Calculated properties

1. C20H14CdN16S2 [P-1]: r2SCAN+rVV10 electrons per atom (filled shells, H 1s) 0.7, band centre from the valence band top (filled shells, H 1s) -6.96 eV, electrons per atom (filled shells, S 3p) 4.4, band centre from the valence band top (filled shells, S 3p) -1.41 eV
2. Fe4PtAl5 [P4/mmm]: r2SCAN plasma frequency 3.41 eV, rms Fermi velocity 3.56 ×10⁵ m/s, resistivity times mean free path 16.4 ×10⁻¹⁶ Ω m², lowest plasma frequency 2.07 eV, highest plasma frequency 3.91 eV, resistivity times mean free path along best axis 12.3 ×10⁻¹⁶ Ω m²
3. NaYb2F7 [Cmm2]: r2SCAN electron effective mass 36.00 m_e
4. La2Pd3ZnAs4 [P-4m2]: r2SCAN mean Bader charge (La) 1.63 e, mean Bader charge (Pd) -0.48 e, mean Bader charge (Zn) 0.36 e, mean Bader charge (As) -0.55 e
5. FeRhGe [P4/nmm]: r2SCAN quadrupole coupling size (Ge) 14.1 MHz, highest NQR line (Ge) 2.34 MHz
6. La3Zn2Si3 [Cmcm]: r2SCAN plasma frequency 2.44 eV, rms Fermi velocity 2.73 ×10⁵ m/s, resistivity times mean free path 24.3 ×10⁻¹⁶ Ω m², lowest plasma frequency 1.95 eV, highest plasma frequency 2.65 eV, resistivity times mean free path along best axis 20.4 ×10⁻¹⁶ Ω m²
7. Sr2Ir3ZnSi4 [P-4m2]: r2SCAN mean Bader charge (Sr) 1.37 e, mean Bader charge (Ir) -1.79 e, mean Bader charge (Zn) 0.18 e, mean Bader charge (Si) 0.61 e
8. Pt3Sn [P6_3/mmc]: r2SCAN formation energy -0.3 eV/atom [experiment: Pt3Sn (Pm-3m): formation enthalpy -0.5204 eV/atom (298 K, direct calorimetry)]